crystal	symmetry	system	functional	remark	result	measured
cubic trisodium antimonide	-	ε_[001] = +0.5%, uniaxial	vdW-DF3-opt1	-	strain-induced change in total energy 0.021 meV atom⁻¹; uniaxial stress (tension positive) 0.047 GPa	-
ditantalum silicide	I4/mcm	ε_[100] = +2.4%, uniaxial	HSE06	-	lowest optical phonon frequency at Γ (imaginary shown as negative) 113.4 1/cm	-
HfSnS2Se2	P-3m1	-	GW (G0W0 from PBE)	-	calculated lowest direct band-gap energy E_dir 1.618 eV	-
HfMoS3Te	P3m1	pressurized to 2 GPa	r2SCAN+D3(BJ)	-	V/N 20.4 Å^3/atom	-
ZrSe	P4/nmm	-	PBEsol	-	D_calc 7.184 g cm⁻³; average nearest-neighbor distance ⟨dNN⟩ 2.718 Å; lattice parameter a 3.621 Å; c 6.000 Å; average Se-site bond length (6 nearest neighbors) 2.812 Å	-
Ga4Se5S	Cm	-	PBEsol	-	calculated VBM–CBM gap 0.62 eV	-
Ba2LaRuO6	P-1	at 4 GPa	r2SCAN	not the ground state	maximum local spin moment 1.802 μB	Ba2LaRuO6 (P-1) at ambient pressure: ordered moment 1.96 μB (powder, for Ru, neutron diffraction)
TiPtS4	P-3m1	-	LDA	-	V/N 17.4 Å^3/atom	-